RbKBrI (P4/mmm, No. 123), (001) biaxial strain, ε = +3.6% by DFT (r2SCAN) → m$_{e}$* 0.39 mₑ
Cu$_{2}$InGaSe$_{4}$ (I-42m, No. 121), uniaxial strain ε = +0.75% along [001] by DFT (PBE) → cell volume per atom 24.1 A^3/atom
HfTiV$_{2}$O$_{8}$ (P2, No. 3) by DFT (PBEsol) → lattice parameter a 5.378 angstrom, b-axis lattice constant 5.390 angstrom, unit-cell edge length c 5.494 angstrom, crystallographic density D$_{x}$ 5.448 g/cm³, average nearest-neighbor distance 1.917 angstrom, lattice parameter β (conventional cell) 119.2 deg
Ge3Si3N8 (R3), -3% biaxial strain in the (0001) plane by DFT (PBEsol) → out-of-plane strain ε$_{⊥}$ for the (0001) orientation 1.612 %
In2GeSiO7 (Cm) by DFT (r2SCAN) → cell volume per atom 12.5 A^3/atom
Cd$_{3}$Pb$_{2}$SiCl$_{18}$, 2D form by DFT (PBEsol) → theoretical minimum direct band gap 1.525 eV
TiV$_{2}$NbSi$_{8}$ (Pmm2, No. 25), (001) biaxial strain, ε = -2% by PET-OMat-S (machine-learned potential) → cell volume per atom 13.6 A^3/atom
tetragonal ScRuLa2O6 (P4/mmm), at 3 GPa by DFT (PBE) (remark: doubtful) → maximum spin magnetic moment on a single atom 0.682 μB
GeSi2S6 (C222) by DFT (PBEsol) → m$_{h}$* (harmonic average over directions) 0.977 mₑ
LaNiGa$_{2}$ (Cmmm, No. 65), (001) plane strained biaxially by +2.25%, remaining dimensions unchanged by DFT (LDA) → D(E) averaged from about 0.2 eV below to about 0.2 eV above E$_{F}$ 0.709 states/eV per atom, energy relative to the unstrained structure 12.79 meV/atom, mean biaxial stress (tension positive) 4.946 GPa
tetragonal ScCsF4 (I-4m2) by DFT (PBEsol) → crystallographic density D$_{x}$ 3.465 g/cm³
lead metastannate (Amm2, No. 38) by HSE03 → theoretical minimum direct band gap 3.174 eV; vs experiment: PbSnO3 (Fd-3m): band gap = 2.8 eV (powder, UV-vis diffuse reflectance)
Fe$_{5}$Co$_{3}$B$_{4}$ (Cm, No. 8), (010) biaxial strain, ε = -0.8% by DFT (LDA) → lattice parameter a 6.874 angstrom, b-axis lattice constant 4.127 angstrom, unit-cell edge length c 6.934 angstrom, crystallographic density D$_{x}$ 8.430 g/cm³, average nearest-neighbor distance 2.071 angstrom, minimum distance from Co to its nearest neighbors 2.082 angstrom
ReCuPt$_{4}$Ga$_{2}$ (R-3m, No. 166) by PET-OMat-S (machine-learned potential) → softest optical mode frequency at q = 0 (negative if unstable) 37.66 cm^-1
Rb$_{2}$WCl$_{6}$ (Fm-3m, No. 225) by DFT (PBE) → Hill-averaged Poisson ratio 0.289, longitudinal wave velocity of the polycrystalline aggregate 2.247 km/s, transverse wave speed c$_{T}$ in a polycrystalline solid 1.225 km/s, elastic Debye temperature θ$_{D}$ 131.7 K
Mo$_{3}$VS$_{8}$ (P-6m2, No. 187) by r2SCAN+rVV10 (remark: doubtful: it includes the strain energy of another functional's geometry) → ΔE$_{f}$ -1.06 eV per atom
ScAuGe (P6$_{3}$mc, No. 186), (11-20) biaxial strain, ε = +2% by DFT (PBEsol) → cell volume per atom 18.6 A^3/atom; vs experiment: unstrained ScAuGe (P63mc): volume = 18.34 Å³/atom (diffraction)
Hf$_{2}$WGeO$_{8}$ (P2, No. 3) by revTPSS → theoretical minimum direct band gap 0.996 eV
Ca3ZrHf2O9 (P4/mmm) by SevenNet-0 (machine-learned potential) (remark: without LO-TO splitting) → highest-frequency Γ mode without LO–TO splitting 827 cm^-1
ZrWCB (R3m, No. 160), shear strain of +0.75% between the [0001] and [1-100] directions by rev-vdW-DF2 → D(E) averaged from about 0.2 eV below to about 0.2 eV above E$_{F}$ 0.390 states/eV per atom, mean carrier speed at the Fermi energy 4.623 10⁵ m/s, energy relative to the unstrained structure 0.449 meV/atom, stress in shear 1.600 GPa
HfTiGe2 (Pmma), -3.6% uniaxial strain along [001] by TPSS → D(E) averaged from about 0.2 eV below to about 0.2 eV above E$_{F}$ 0.474 states/eV per atom
ordered In$_{0.5}$Al$_{0.5}$N (P3m1, No. 156), uniaxial strain ε = +1% along [0001] by GW (G0W0@PBE) → theoretical electronic band gap 1.64 eV; vs experiment: In0.5Al0.5N (alloy, wurtzite, P63mc): optical gap = 2.56 eV (film, sputtered on sapphire, degenerate n-type 10^20-10^21 cm-3, Burstein-Moss shifted)
cubic perovskite barium ruthenate by DFT (LDA) → D(E) averaged from about 0.2 eV below to about 0.2 eV above E$_{F}$ 0.827 states/eV per atom, spin polarisation of the electronic states near the Fermi level 3.91 %, maximum spin magnetic moment on a single atom 0.596 μB
InGaAlP$_{3}$ (C222, No. 21) by MACE-MPA-0+D3(BJ) (machine-learned potential) → polycrystalline shear modulus in the Voigt-Reuss-Hill approximation 39.19 GPa, Young's modulus (Voigt–Reuss–Hill average) 102.3 GPa, Γ-point frequency of the computational cell's topmost phonon branch 421.7 cm^-1, energy relative to the Imm2 ordering 2.435 meV/atom